Computed values

Formula & Symmetry & System & Functional & Remark & Result & experiment \\
\hline
trigonal ordered Mg$_{0.5}$Zn$_{0.5}$S$_{0.75}$Se$_{0.25}$ & P3m1 & (11$\bar{2}$0) facet, 7.9 Å thick film & r2SCAN meta-GGA & - & CBM depth below vacuum 3.06 eV & - \\
tetragonal TiIn & P4/mmm & - & DFT (PBE) & doubtful: it includes the strain energy of another functional's geometry & ΔE$_f$ -0.15 eV per atom & - \\
rhombohedral Pb$_4$GeSeTe$_4$ & R3m & - & DFT (PBEsol) & doubtful & average electron effective mass 0.12 m0 & - \\
triclinic Bi$_6$Sb$_2$AsPO$_8$Cl$_2$ & P1 & - & r2SCAN meta-GGA & doubtful: it includes the strain energy of another functional's geometry & mixing energy relative to Bi$_3$SbPO$_4$Cl and Bi$_3$SbAsO$_4$Cl in the Cm structure 0.607 meV per atom & - \\
hexagonal TiAs & P6$_3$/mmc & (11$\bar{2}$0) facet, 9.0 Å thick film & DFT (PBEsol) & - & surface energy per unit area 1.64 J m-2 & - \\
TiNbSi4 & C2 & Hf substituting for Ti, 1 in 5 & SevenNet-0 (machine-learned potential) & - & substitution energy 0.11 eV & - \\
TiSi & - & (100) film, about 11 Å thick, with Ta for the outermost Ti & DFT (PBE) & - & calculated band gap E$_g$ 0.00 eV & - \\
LaNiZn & P31m & Fe substituting for Ni (6-fold site), 1 in 9 & AM05 & doubtful: it includes the strain energy of another functional's geometry & substitution energy 1.16 eV & - \\
tetragonal YScP$_2$O$_8$ & I$\bar{4}$m2 & - & HSE06 hybrid DFT & - & calculated band gap E$_g$ 6.43 eV & - \\
tetragonal InAl$_2$AsSb$_2$ & I$\bar{4}$m2 & (100) facet, 8.6 Å thick film & HSE06@PBE & - & calculated minimum direct band gap 1.322 eV & - \\
orthorhombic Ta$_2$O$_5$ & Pmmn & - & r2SCAN meta-GGA & - & calculated max. energy gap near E$_F$ 2.651 eV; calculated energy of the lowest unoccupied state relative to the highest occupied state 2.651 eV & Ta2O5 (phase not stated): band gap 3.9 eV \\
L10 NiCu & P4/mmm & (110) facet, 10.6 Å thick film & r2SCAN meta-GGA & - & vacuum work function 4.84 eV & - \\
CuPt-ordered InGaSb2 & R3m & (11-20) surface, 8.9 Å film & DFT-LDA & - & average distance from each atom to its closest neighbor 2.655 angstrom; z$_{max}$ − z$_{min}$ of the slab's atomic positions 7.540 angstrom; min. internuclear distance 2.604 angstrom & - \\
tetragonal barium tetrafluorostannate & - & ultrathin sheet, 2-layer & SCAN & - & CBM depth below vacuum 2.16 eV & - \\
trigonal Sr$_2$MnSnO$_6$ & P$\bar{3}$m1 & - & DFT (PBE) & - & hole effective mass (harmonic mean over directions) 3.101 m0; ω$_{max}$(Γ) of the simulation cell 622.9 1/cm; largest on-site spin moment 2.730 Bohr magnetons; polycrystalline shear modulus in the Voigt-Reuss-Hill approximation 23.09 GPa; Young's modulus (Voigt–Reuss–Hill average) 61.88 GPa; elastic tensor component C$_{11}$ 115.6 GPa & - \\
orthorhombic BaTiO$_3$ & Amm2 & iron replacing titanium, 1 out of 6 & HSE06 hybrid DFT & - & calculated max. energy gap near E$_F$ 1.629 eV; calculated energy of the lowest unoccupied state relative to the highest occupied state 1.629 eV; net magnetic moment of the simulation cell (spin only) 4 Bohr magnetons; largest on-site spin moment 3.478 Bohr magnetons & undoped BaTiO3 (tetragonal, P4mm): band gap 3.3 eV \\
epsilon-Ti$_2$N & P4$_2$/mnm & (100) facet, 9.9 Å thick film & DFT (PBE) & - & vacuum work function 3.31 eV & - \\
rhombohedral YInTeSe & R3m & - & HSE06 hybrid DFT & - & calculated band gap E$_g$ 0.51 eV & - \\
Pt3Au & Pm-3m & - & DFT-LDA & - & density of states N(E) averaged over approximately E$_F$ ± 0.4 eV 1.069 states/eV per atom & - \\
GeSi5N8 & I-4 & C substituting for N (next to 1 Ge and 2 Si), 1 in 16 & DFT (PBEsol) & - & substitution energy 3.23 eV & - \\
wurtzite InP & P63mc & - & DFT (PBE) & - & atomic volume 26.4 Å^3/atom & InP (F-43m): volume 25.03 Å³/atom (diffraction) \\
rock-salt ScS & Fm-3m & (110) surface, 5.5 Å film & DFT-LDA & - & vacuum work function 3.23 eV & - \\
monoclinic CoAl & C2/m & - & DFT (PBE) & - & density of states N(E) averaged over approximately E$_F$ ± 0.2 eV 0.640 states/eV per atom; avg. Fermi velocity v$_F$ 2.792 10⁵ m/s; spin polarisation of the electronic states near the Fermi level -23.74 %; largest on-site spin moment 0.606 Bohr magnetons & - \\
monoclinic TiSnSe$_4$ & P2$_1$/m & - & DFT-LDA & - & density of states N(E) averaged over approximately E$_F$ ± 0.4 eV 0.327 states/eV per atom & - \\
orthorhombic Sr$_2$HfO$_4$ & Pbam & (010) facet, 15.5 Å thick film & PBE0@PBE & - & calculated minimum direct band gap 5.017 eV & - \\
orthorhombic TiMoN & Imma & (110) facet, 4.5 Å thick film & SevenNet-l3i5 (machine-learned potential) & - & surface energy per unit area 2.19 J m-2 & - \\
monoclinic GaAl$_5$As$_6$ & C2/m & - & DFT (PBE) & - & lattice parameter a 13.75 angstrom; lattice parameter b 3.781 angstrom; c-axis lattice parameter 8.940 angstrom; density 4.814 g cm⁻³; average distance from each atom to its closest neighbor 2.646 angstrom; conventional unit-cell parameter β 103.9 ° & - \\
Cd2Zn5O7 & R3m & - & DFT (PBE) & - & elastic tensor component C$_{33}$ 207.9 GPa; elastic tensor component C$_{44}$ 23.40 GPa & - \\
rock-salt ZrN & Fm-3m & (001) surface, 13.8 Å film & DFT-LDA & doubtful: it includes the strain energy of another functional's geometry & surface energy per unit area 1.80 J m-2 & - \\
trigonal AgSbSeTe & P3m1 & iodine replacing selenium, (0001)-oriented, in-plane biaxial strain of -2%, 1 of 9 sites doped & DFT (PBE) & doubtful & substitution energy 0.19 eV & - \\
Cd4SSe3 & Cm & As substituting for Se (site 2 of 3), 16.7% As & DFT-LDA & - & lattice parameter a 15.70 angstrom; lattice parameter b 4.147 angstrom; c-axis lattice parameter 7.314 angstrom; average bond length at the dopant site (4 nearest neighbors) 2.551 angstrom; relative change in mean atomic volume -0.440 % & - \\
NbWCrN3 & P3m1 & Sb substituting for Nb (site 1 of 2), 25% Sb & r2SCAN meta-GGA & - & density of states N(E) averaged over approximately E$_F$ ± 0.4 eV 0.339 states/eV per atom; spin polarisation of the electronic states near the Fermi level 4.34 %; net magnetic moment of the simulation cell (spin only) 9.428 Bohr magnetons; largest on-site spin moment 2.324 Bohr magnetons & - \\